DFT results

TaWZr2S8 (space group P3m1); rVV10; compression modulus 49 GPa
CrV2CN2 (space group Fmmm), (001) biaxial strain, ε = +1%; DFT-PBEsol; total magnetic moment per atom 0.0 Bohr magnetons per atom
Sc4AsTe2Se (space group I4/mmm); DFT-PBEsol; mean atomic volume 22 A^3/atom
Cd3Hg2S3Te2 (space group I-4m2); PET-MAD-S 1.6 (machine-learned potential); mean atomic volume 29 A^3/atom
Li2BaSiO4 (space group I-42m), under biaxial strain of +2% in the (100) plane, other dimensions fixed; DFT-HSE06; energy at which optical absorption first reaches 10 per micrometre 7.406 eV; reflectance (589 nm) 6.671 %; index of refraction at 589 nm 1.696; Im(ñ) at 589 nm 0.000; index of refraction at 193 nm 1.961; Im(ñ) at 193 nm 0.008
hcp Ru (space group P6_3/mmc), (0001) biaxial strain, ε = +0.8%; DFT-PBEsol; lowest zone-center optical phonon frequency (negative if imaginary) 201.9 cm-1
CdSb4Te7 (space group P-3m1); r²SCAN+rVV10 (remark: doubtful: the gap is so narrow that the bands may be inverted); directional harmonic mean hole mass ⟨1/m_h*⟩⁻¹ 0.158 m0
K2FeSe2 (space group Ibam); r²SCANh; total magnetic moment per atom 0.8 Bohr magnetons per atom
beta-O (space group R-3m); optB88-vdW; maximum local spin moment 1.000 μ_B
La3Pd4Ga4 (space group Immm), using the La3Pd4Si4 cell parameters; DFT-r2SCAN; mean density of states in a window of roughly ±0.4 eV centred on E_F 0.708 states/eV per atom
BaLa2Co (space group R-3m); PET-OMat-S (machine-learned potential); mean atomic volume 38 A^3/atom
Ag2S (space group Cmcm); DFT-PBEsol; directional harmonic mean hole mass ⟨1/m_h*⟩⁻¹ 0.428 m0; Voigt–Reuss–Hill shear modulus 9.53 GPa; Hill-averaged Young's modulus 26.08 GPa; Hill-averaged Poisson ratio 0.369; longitudinal wave speed c_L in a polycrystal 2.542 km s⁻¹; vs experiment: Ag2S (β): hole mass 0.23 m_e
C4H4I2 (space group P-1); rVV10; mean atomic volume 16 A^3/atom; vs experiment: volume 16.56 Å³/atom (90 K, diffraction)
TaNb2MoS8 (space group Pmm2), under 1.5 GPa; DFT (LDA); calculated energy gap 0.0 eV
LiSc2OsO6 (space group P2_1/c), under biaxial strain of +1.5% in the (001) plane, other dimensions fixed; DFT-PBEsol; maximum local spin moment 1.983 μ_B; strain energy per atom 4.849 meV per atom; ⟨σ_∥⟩ (tension positive) 5.297 GPa
perovskite KTaO3; DFT-PBEsol; calculated smallest direct gap 2.705 eV; vs experiment: smallest direct gap 4.15 eV (295 K, spectroscopic ellipsometry)